Compound  Space group  System  Functional  Mean atomic volume [Å^3/atom]  experimental value
LiAgH2O2  Pm  at 8 GPa  DFT-PBEsol  9  -
rhombohedral bismuth ferrite  -  (0001) biaxial strain, ε = +0.75%  DFT-r2SCAN  13  unstrained BiFeO3 (R3c): volume = 12.47 Å³/atom (295 K, diffraction)
PbO  Fm-3m  -  vdW-DF-cx  18  PbO (P4/nmm): volume = 19.83 Å³/atom (295 K, diffraction)
W3Mo5N8  P-6m2  at 4 GPa  DFT-r2SCAN  10  -
Mg3SbBi  P3m1  -  DFT-PBEsol  27  -
Te8Se  C2  -  DFT (LDA)  31  -
Sn2GeSi2  Imm2  -1.2% uniaxial strain along [100]  PET-OMAD-S (machine-learned potential)  26  -
Zr5SiN8  F-43m  -  DFT-PBE  13  -
TiZrHfN3  Imm2  -  PET-MAD-S 1.6 (machine-learned potential)  11  -
barium titanate  Amm2  (001) biaxial strain, ε = +2%  MACE-MPA-0 (machine-learned potential)  14  unstrained BaTiO3 (Amm2): volume = 12.87 Å³/atom (diffraction)
NbTaO5  Pm  -  PET-MAD-S 1.6+D3(BJ) (machine-learned potential)  14  -
VZrSi2  Pmn21  -  PET-OMat-S (machine-learned potential)  15  -
hexagonal lanthanum bromide  P63/m  -  DFT-PBE  32  volume = 30.98 Å³/atom (diffraction)
Pd2CaAs2  I4/mmm  -  SevenNet-0 (machine-learned potential)  20  -
Na2GeO3  Cmc21  at 20 GPa  DFT (LDA)  9  Na2GeO3 (Cmc21) at ambient pressure: volume = 13.83 Å³/atom (diffraction)
SiGe  P3m1  -  DFT-r2SCAN  21  -